## Fe7Co2 in #164
PET-OMat-S (machine-learned potential) results
elastic stiffness c44: 79.99 GPa
ν (Hill average): 0.278
longitudinal wave velocity of the polycrystalline aggregate: 5.970 km/s
transverse wave speed cT in a polycrystalline solid: 3.308 km/s
Debye temperature from elastic wave velocities: 486.1 K

## InGa3N2As2 in P3m1
PET-OMAD-S (machine-learned potential) results
elastic stiffness c44: 34.67 GPa
ν (Hill average): 0.317
longitudinal wave velocity of the polycrystalline aggregate: 4.940 km/s
transverse wave speed cT in a polycrystalline solid: 2.560 km/s
Debye temperature from elastic wave velocities: 326.9 K

## RbOsF6 in #166
r²SCAN results
elastic stiffness c44: 4.34 GPa
max. atomic spin moment ms: 2.285 μB
ν (Hill average): 0.316
longitudinal wave velocity of the polycrystalline aggregate: 2.595 km/s
transverse wave speed cT in a polycrystalline solid: 1.347 km/s
Debye temperature from elastic wave velocities: 177.1 K

## CoCuAs in F-43m
optPBE-vdW results
elastic stiffness c44: 38.68 GPa
ν (Hill average): 0.406
longitudinal wave velocity of the polycrystalline aggregate: 4.620 km/s
transverse wave speed cT in a polycrystalline solid: 1.839 km/s
Debye temperature from elastic wave velocities: 254.6 K

## MnNi7 in #166
r²SCAN results
remark: doubtful
elastic stiffness c44: 84.82 GPa
ν (Hill average): 0.291
longitudinal wave velocity of the polycrystalline aggregate: 6.056 km/s
transverse wave speed cT in a polycrystalline solid: 3.287 km/s
Debye temperature from elastic wave velocities: 493.0 K

## Ga7P5Sb2 in #160
GFN1-xTB (tight binding) results
elastic stiffness c44: 25.05 GPa
ν (Hill average): 0.340
HV (empirical estimate): 3.507 GPa
longitudinal wave velocity of the polycrystalline aggregate: 4.692 km/s
transverse wave speed cT in a polycrystalline solid: 2.313 km/s
Debye temperature from elastic wave velocities: 267.2 K

## PtAgF6 in #148
PET-MAD-S 1.6 (machine-learned potential) results
elastic stiffness c44: 1.35 GPa
ν (Hill average): 0.438

## Cs3RbBr4 in #229
GGA-PBEsol results
elastic stiffness c44: 8.17 GPa
ν (Hill average): 0.251
longitudinal wave velocity of the polycrystalline aggregate: 2.540 km/s
transverse wave speed cT in a polycrystalline solid: 1.464 km/s
Debye temperature from elastic wave velocities: 144.8 K

## LuSbO4 in I41/amd
PET-MAD-S 1.6+D3(BJ) (machine-learned potential) results
elastic stiffness c44: 56.40 GPa
ν (Hill average): 0.331
longitudinal wave velocity of the polycrystalline aggregate: 5.436 km/s
transverse wave speed cT in a polycrystalline solid: 2.730 km/s
Debye temperature from elastic wave velocities: 378.6 K

## face-centered cubic platinum
r²SCAN results
elastic stiffness c44: 62.80 GPa
ν (Hill average): 0.406
longitudinal wave velocity of the polycrystalline aggregate: 4.052 km/s
transverse wave speed cT in a polycrystalline solid: 1.609 km/s
Debye temperature from elastic wave velocities: 218.4 K
observed: C44 76.5 GPa (single crystal, 300 K), Poisson's ratio 0.39, longitudinal speed of sound 3.96 km/s (298 K), transverse speed of sound 1730 m/s (293 K), Debye temperature 230 K (approximate value)

## V2CuAl2Ga in #139
PET-OMat-S (machine-learned potential) results
elastic stiffness c44: 66.75 GPa
ν (Hill average): 0.338

## HfVMo2N4 in P3m1
PET-MAD-S 1.6 (machine-learned potential) results
elastic stiffness c44: 229.9 GPa
ν (Hill average): 0.253
longitudinal wave velocity of the polycrystalline aggregate: 7.324 km/s
transverse wave speed cT in a polycrystalline solid: 4.212 km/s
Debye temperature from elastic wave velocities: 643.1 K